[DFT-r2SCAN] monoclinic Ag2CdGeSe2Te2 (C2), under uniaxial strain of +1% in the [010] direction: unit-cell parameter a = 13.71 Å, lattice constant b = 6.194 Å, lattice constant c = 6.081 Å, calculated density = 5.783 g/cm³, average nearest-neighbor distance = 2.550 Å, shortest Te nearest-neighbour distance = 2.618 Å
[DFT-HSE06] rhombohedral ZnCrF6 (R-3): unit-cell parameter a = 5.174 Å, lattice constant c = 13.32 Å, calculated density = 3.733 g/cm³, average nearest-neighbor distance = 1.844 Å, shortest F nearest-neighbour distance = 1.817 Å, maximum distance from F to its first-shell neighbors = 2.032 Å
[DFT-r2SCAN] monoclinic Y4CNS2 (P2/m): unit-cell parameter a = 6.354 Å, lattice constant b = 3.672 Å, lattice constant c = 6.629 Å, calculated density = 5.051 g/cm³, average nearest-neighbor distance = 2.568 Å, interaxial angle β in the conventional cell = 108.7 °
[DFT-r2SCAN] CsHS (P21/m), -1% biaxial strain in the (010) plane: unit-cell parameter a = 4.831 Å, lattice constant b = 5.440 Å, lattice constant c = 7.192 Å, calculated density = 2.984 g/cm³, average nearest-neighbor distance = 1.971 Å, shortest S nearest-neighbour distance = 1.344 Å
[DFT-r2SCAN] Sc4PAs3 (Cmmm): unit-cell parameter a = 7.691 Å, lattice constant b = 10.88 Å, lattice constant c = 3.841 Å, calculated density = 4.503 g/cm³, average nearest-neighbor distance = 2.704 Å, shortest As nearest-neighbour distance = 2.718 Å
[r²SCAN+rVV10] monoclinic PdTeO3 (P21/m), (001) in-plane biaxial strain of -1%: unit-cell parameter a = 3.847 Å, lattice constant b = 6.182 Å, lattice constant c = 6.460 Å, calculated density = 6.266 g/cm³, average nearest-neighbor distance = 1.930 Å, shortest Te nearest-neighbour distance = 1.891 Å
[DFT-PBEsol] monoclinic Cu2CrGaO4 (C2/m): unit-cell parameter a = 5.066 Å, lattice constant b = 2.968 Å, lattice constant c = 11.41 Å, calculated density = 6.055 g/cm³, average nearest-neighbor distance = 1.868 Å, interaxial angle β in the conventional cell = 90.32 °
[DFT-r2SCAN] B6P (R-3m): unit-cell parameter a = 5.978 Å, lattice constant c = 11.83 Å, calculated density = 2.608 g/cm³, average nearest-neighbor distance = 1.765 Å, average distance from P to its 3 nearest neighbors = 1.911 Å [expt.: a = 5.992, c = 11.861 Å (rhombohedral, ceramic, hexagonal setting, powder X-ray diffraction), density = 2.597 g/cm³ (boron carbide type, 300 K, X-ray)]
[DFT-r2SCAN] rhombohedral Ca2RuGa3 (R-3m): unit-cell parameter a = 5.502 Å, lattice constant c = 12.97 Å, calculated density = 5.722 g/cm³, average nearest-neighbor distance = 2.821 Å, average distance from Ca to its 16 nearest neighbors = 3.221 Å
[DFT-r2SCAN] rhombohedral In7P3Bi2Sb2 (R3m): unit-cell parameter a = 4.471 Å, lattice constant c = 77.22 Å, calculated density = 5.807 g/cm³, average nearest-neighbor distance = 2.687 Å
[DFT-PBEsol] rhombohedral Zn5SSe4 (R3m): unit-cell parameter a = 3.944 Å, lattice constant c = 48.33 Å, calculated density = 5.163 g/cm³, average nearest-neighbor distance = 2.400 Å, shortest S nearest-neighbour distance = 2.321 Å, maximum distance from S to its first-shell neighbors = 2.377 Å
[DFT-r2SCAN] triclinic Pb2Hg4Se3S3 (P1), (001) in-plane biaxial strain of +1%: unit-cell parameter a = 6.896 Å, lattice constant b = 7.072 Å, lattice constant c = 8.049 Å, calculated density = 7.202 g/cm³, average nearest-neighbor distance = 2.612 Å, shortest S nearest-neighbour distance = 2.542 Å